MACE-MPA-0 (machine-learned potential) run on GaAl in P4/mmm, no. 123, at 8 GPa finished: volume per atom = 15.7 A^3/atom
PBE run on AlGaMn4B4 in C2/m, no. 12 finished: volume per atom = 9.2 A^3/atom
PBE run on Li2PbSn in P4/mmm, -3% uniaxial strain along [110] finished: volume per atom = 21.4 A^3/atom
PBE+U run on Rb2InNiF6 in Fm-3m finished: volume per atom = 16.6 A^3/atom
LDA run on VHfO4 in I-4m2, no. 119, started as Imm2 finished: volume per atom = 11.9 A^3/atom
PBEsol run on bct C in I4/mmm, no. 139 finished: volume per atom = 5.9 A^3/atom [measured: C (Fd-3m): volume 5.67 Å³/atom (293 K, diffraction)]
PBE run on TaLaP2Cl2 in R-3m, no. 166, at 6 GPa finished: volume per atom = 21.1 A^3/atom
PBEsol run on SnGeO4 in Cmmm, +0.5% biaxial strain in the (001) plane finished: volume per atom = 10.9 A^3/atom